We ran PET-MAD-S 1.6+D3(BJ) (machine-learned potential) on a neutral missing Zn atom (V(Zn)) (site 1 of 2) in Zn2SiGeAs4 in #82 (40-atom cell, from the pure elements) and found that its formation energy E_f is 2.03 eV.
We ran rVV10 on a 2D sheet of orthorhombic GeSe (4 layers) (remark: doubtful: the k-points may have missed a band edge, or a crossing of bands) and found that its IP is 4.82 eV. Experiment gives GeSe (orthorhombic layered, Pnma) an ionisation energy of 5.48 eV (XPS).
When Ga2ScInO6 in #146 is calculated with PBE, the heat of formation is -2.14 eV/atom.
When the PtPdZn2(001) surface in #63 (6.1 Å film) is calculated with PBEsol (remark: doubtful), the mean density of states in a window of roughly ±0.2 eV centred on EF is 0.362 states/eV per atom.